| formula | symmetry | system | functional | remark | result | expt. |
|---|---|---|---|---|---|---|
| Pd2YGe2 | I4/mmm | - | LAK | - | ΔHf -0.73 eV per atom | - |
| Al2PtCo2IrMn2 | P-4m2 | - | HSE06 hybrid DFT | - | mean density of states in a window of roughly ±0.2 eV centred on EF 0.387 states/eV per atom; DOS spin polarization near EF -24.91 %; largest local spin magnetic moment μ_spin 3.949 Bohr magnetons | - |
| Ti2Nb2WRu3 | I4mm | - | optB86b-vdW | doubtful: it includes the strain energy of another functional's geometry | ΔHf -0.40 eV per atom | - |
| Bi2SnMg | P4/mmm | - | rSCAN | doubtful: it includes the strain energy of another functional's geometry | ΔHf 0.08 eV per atom | - |
| Zn3CdSe2Te2 | Pmm2 | - | r2SCAN meta-GGA | without LO-TO splitting | ω_max(Γ) 208 cm-1 | - |
| WSbBi | I4/mmm | +1.6% uniaxial strain along [001], other dimensions held | SCAN | - | mean density of states in a window of roughly ±0.2 eV centred on EF 0.408 states/eV per atom | - |
| Zn5HgSTe3Se2 | Pm | - | GLLB-SC | - | orientationally averaged effective hole mass (harmonic average) 0.220 mₑ | - |
| Sc4TeS2 | Cmcm | - | SevenNet-0 (machine-learned potential) | - | mean atomic volume 20.4 Å3/atom | - |
| omega-phase Ti | - | +1.2% shear deformation between [11-20] and [1-100] | HSEsol | - | mean density of states in a window of roughly ±0.2 eV centred on EF 0.483 states/eV per atom; average band velocity magnitude at EF 2.438 10⁵ m/s; elastic strain energy 0.457 meV atom⁻¹; shearing stress 0.794 GPa | - |
| ordered Cs0.75Na0.25Te | Immm | under uniaxial strain of +1.6% in the [001] direction, other dimensions fixed | B1WC | - | calculated bandgap energy 1.20 eV | - |
| IrTi2 | I4/mcm | - | r²SCAN+rVV10 | doubtful: it includes the strain energy of another functional's geometry | ΔHf -0.63 eV per atom | - |
| BaCa3Mg4P4H4 | I4mm | - | HSE06 hybrid DFT | - | calculated minimum direct energy gap 1.881 eV | - |
| ZnIrCa2O6 | R3 | - | DFT (PBEsol) | - | mean atomic volume 11.7 Å3/atom | - |
| Rb3KCa2Pb2 | Pm | +1.5% biaxial strain in the (100) plane | r2SCAN meta-GGA | - | elastic strain energy 0.964 meV atom⁻¹; mean in-plane stress σ∥ (positive = tensile) 0.209 GPa | - |
| AuPt5 | P4/mmm | - | EAM (force field) | - | elastic tensor component C44 53.02 GPa; Voigt-Reuss-Hill Poisson ratio ν_VRH 0.406; longitudinal wave velocity of the polycrystalline aggregate 3.775 km/s; isotropic aggregate VS 1.503 km/s; θD from the mean sound velocity 203.6 K | - |
| S | P-1 | - | HSE06+D3(BJ) | - | calculated minimum direct energy gap 3.359 eV | - |
| PdPtNi4Mn2 | Pmmm | (001) biaxial strain, ε = +1.5% | HSE06 hybrid DFT | - | mean atomic volume 13.4 Å3/atom | - |
| BiNi3 | I4/mmm | - | RPA@r²SCAN | - | ΔHf 0.15 eV per atom | - |
| Ni3Pt5Co2 | C2/m | (001) biaxial strain, ε = +1.6% | r²SCAN-L | - | mean density of states in a window of roughly ±0.2 eV centred on EF 1.061 states/eV per atom; DOS spin polarization near EF -59.27 %; largest local spin magnetic moment μ_spin 1.976 Bohr magnetons | - |
| Mg2Sn2SSe3 | P3m1 | - | PET-OMAD-S (machine-learned potential) | - | lowest q = 0 optical phonon frequency ν_opt (minus sign if imaginary) -26.66 cm-1 | - |
| Ni3IrZr2Si4 | P-4m2 | - | r2SCAN meta-GGA | - | mean atomic volume 14.0 Å3/atom | - |
| PbCdLi2O4 | P2/m | - | DFT (PBEsol) | doubtful: it relaxed to a cell whose proportions differ from the given one's by over 8% | Hill-averaged shear modulus GH 34.15 GPa; VRH-averaged elastic modulus E 90.60 GPa; Voigt-Reuss-Hill Poisson ratio ν_VRH 0.326; longitudinal wave velocity of the polycrystalline aggregate 4.312 km/s; isotropic aggregate VS 2.189 km/s | - |
| AgRbLi2Te2 | P4mm | - | DFT (PBEsol) | without LO-TO splitting | ω_max(Γ) 407 cm-1 | - |
| Ir3Co3Cr2 | Fmmm | - | PBEsol+DMFT | - | largest long-lived d-shell local moment in the paramagnetic state 1.147 Bohr magnetons; largest instantaneous d-shell magnetic moment 2.377 Bohr magnetons; ratio of the quasiparticle effective mass to the band mass 1.910 | - |
| scheelite-type YVO4 | I41/a | - | CHGNet 0.3.0 (machine-learned potential) | - | mean atomic volume 12.3 Å3/atom | YVO4 (I41/amd): volume 13.28 Å³/atom (diffraction) |
| NbTe2 | P-6m2 | under uniaxial strain of -3% in the [1-100] direction, other dimensions fixed | HSE06+D3(BJ) | - | calculated bandgap energy 0.00 eV | unstrained NbTe2 (phase not stated): band gap 0 eV (metallic, no gap) |
| Nb2NaKSe6 | Cmm2 | - | GAM | doubtful: it relaxed to a cell whose proportions differ from the given one's by over 8% | ΔHf -0.54 eV per atom | - |
| TaMoN2 | Pmm2 | Pmm2 order with 17% unlike pairs | LAK | - | calculated bandgap energy 0.00 eV | - |
| AlLu2Si2 | Immm | - | HSE06 hybrid DFT | - | mean density of states in a window of roughly ±0.2 eV centred on EF 0.368 states/eV per atom | - |
| Ga4ScZr | P6/mmm | - | DFT (PBEsol) | - | mean atomic volume 17.0 Å3/atom | - |
| C7H3ClN2O2 | P-1 | (001) biaxial strain, ε∥ = +2.25%, ε⊥ = 0 | DD-RSH-CAM | - | calculated bandgap energy 5.90 eV | - |
| LiZrRhSi | F-43m | - | PBEsol+DMFT | - | largest long-lived d-shell local moment in the paramagnetic state 0.000 Bohr magnetons; largest instantaneous d-shell magnetic moment 1.208 Bohr magnetons | - |